Crystal; Symmetry; Case; Method; Remark; Highest Γ-point phonon frequency [cm⁻¹]; lab value
Sr2MgAs2; Cmc21; -; DFT-PBEsol; without LO-TO splitting; 282; -
ilmenite-type LiNbO3; -; -1% biaxial strain in the (11-20) plane; DFT-PBEsol; without LO-TO splitting; 776; unstrained LiNbO3 (R-3): highest zone-centre phonon 738 cm⁻¹ (powder, Raman scattering)